Computed values

- BaMnF4 (space group Cmc21): optB88-vdW ΔE<sub>f</sub> -3.34 eV/atom
- delafossite CuLaO<sub>2</sub>: LAK (remark: without LO-TO splitting) ω<sub>max</sub>(Γ) 628 cm-1 [measured: highest zone-centre phonon = 652 cm⁻¹ (3-layer polytype, powder, Raman)]
- chalcopyrite ZnGeAs2 (space group I-42d): OFR2 volume per atom 22.1 A^3/atom [measured: volume = 22.40 Å³/atom (diffraction)]
- N<sub>2</sub>OSi<sub>2</sub> (space group Cmc2<sub>1</sub>, no. 36): rev-vdW-DF2 incompressibility 115 GPa
- CdCsSe<sub>3</sub>Tb (space group Cmcm, no. 63): LDA volume per atom 29.1 A^3/atom [measured: volume = 31.23 Å³/atom (153 K, diffraction)]
- NaOsO3 (space group Pnma): r2SCAN0 volume per atom 10.6 A^3/atom
- Pb2O3 (space group P21/c): r2SCAN cohesive energy E<sub>coh</sub> 3.90 eV/atom
- B1 BrLi: PBEsol ΔE<sub>f</sub> -1.56 eV/atom [measured: formation enthalpy = -83.9 kcal/mol (NaCl type, 298 K)]
- Cl<sub>3</sub>Ta (space group C2/m, no. 12): PBE+D3 magnetization M 0.00 μ_B/atom
- TbPO4 (space group I41/amd): r2SCAN, harmonic (remark: without LO-TO splitting) ω<sub>max</sub>(Γ) 1056 cm-1 [measured: highest zone-centre phonon = 1049 cm⁻¹ (zircon, single crystal, 298 K, highest Raman-active mode, B1g internal; 11 of 12 expected Raman modes observed, polarized Raman)]
- orthoferrite FeO<sub>3</sub>Sm (space group Pnma, no. 62): r2SCAN+D4 lattice parameter a 5.611 Å, lattice constant b 7.675 Å, unit-cell parameter c 5.359 Å [measured: a = 5.599 Å (301 K, synchrotron powder XRD, on the paper's own axes)]
- half-Heusler BiLuPt: PBE volume per atom 24.8 A^3/atom
- B1 ClLi: HSEsol c<sub>33</sub> 65.0 GPa, c<sub>44</sub> 27.2 GPa, c<sub>66</sub> 27.2 GPa [measured: C44 = 24.6 GPa (NaCl structure, single crystal, 298 K, adiabatic, ultrasonic)]
- NaInSe2 (space group R-3m): BEEF-vdW volume per atom 25.2 A^3/atom [measured: volume = 23.79 Å³/atom (diffraction)]
- layered LiO<sub>2</sub>V: RPBE lattice parameter a 2.904 Å, unit-cell parameter c 15.063 Å [measured: a = 2.83, c = 14.87 Å (298 K)]
- CaCu5-type LaNi<sub>5</sub>: revPBE volume per atom 14.7 A^3/atom [measured: volume = 14.42 Å³/atom (diffraction)]
- hexagonal LuMnO<sub>3</sub> (space group P6<sub>3</sub>cm, no. 185): RPBE c<sub>33</sub> 300 GPa, c<sub>44</sub> 90.2 GPa, c<sub>66</sub> 52.8 GPa
- SeO2 (space group P42/mbc): r2SCAN+D3 volume per atom 14.7 A^3/atom [measured: volume = 14.65 Å³/atom (173 K, diffraction)]
- Bi<sub>2</sub>MnTe<sub>4</sub> (space group R-3m, no. 166): optB86b-vdW incompressibility 33 GPa
- SiB6 (space group Pm-3m): r2SCAN0 lattice parameter a 4.112 Å [measured: a = 4.13 Å (diffraction)]
- beta-GaS: PBEsol, Reuss's bound, as under hydrostatic pressure incompressibility 10 GPa [measured: bulk modulus = 37 GPa]
- beta-pyrochlore O<sub>6</sub>Os<sub>2</sub>Rb: AM05 m<sub>spin</sub>(Os) 0.00 μ_B
- wurtzite BeO: revPBE longitudinal wave velocity v<sub>l</sub> 11.7 km s⁻¹, transverse elastic wave velocity 7.18 km s⁻¹, Θ<sub>D</sub> 1223 K [measured: longitudinal speed of sound = 12.05 km/s (bromellite, polycrystal, 298 K, ultrasonic interferometry), transverse speed of sound = 7.03 km/s (ceramic, Thermalox grade, sample density 2.84 g/cm3), Debye temperature = 1173 K (approximate)]
- Bi<sub>2</sub>O<sub>2</sub>Se (space group I4/mmm, no. 139): vdW-DF-cx ΔE<sub>f</sub> -1.06 eV/atom [measured: formation enthalpy = -437.7 kJ/mol (298 K, temperature dependence of measured decomposition pressure)]
- cubic ITl: optB88-vdW lattice parameter a 4.231 Å [measured: a = 4.2 Å (cP2)]
- NaBO2 (space group R-3c): HSEsol lattice parameter a 11.821 Å, unit-cell parameter c 6.332 Å [measured: a = 11.93, c = 6.46 Å]
- BaGd<sub>2</sub>O<sub>5</sub>Zn (space group Pnma, no. 62): B3LYP calculated bandgap 4.98 eV
- B2 CoAl (space group Pm-3m): PBE+D3 ΔE<sub>f</sub> -0.65 eV/atom [measured: formation enthalpy = -108 kJ/mol, or -0.559 eV/atom]
- rock salt AgCl: PBE+D3 calculated E<sub>g</sub> (direct) 3.05 eV [measured: smallest direct gap = 5.15 eV (single crystal, direct transition at zone centre)]
- TiRh (space group P4/mmm): MS2 m<sub>spin</sub>(Ti) 0.00 μ_B
- cubic Dy<sub>2</sub>O<sub>3</sub>: revPBE+D3 lattice parameter a 10.611 Å [measured: a = 10.63 Å (D5_3 (bixbyite type))]
- zinc-blende BP (space group F-43m): r2SCANh calculated E<sub>g</sub> (direct) 4.19 eV [measured: BP (F-43m): smallest direct gap = 4.25 eV (film, photo- and electroreflectance)]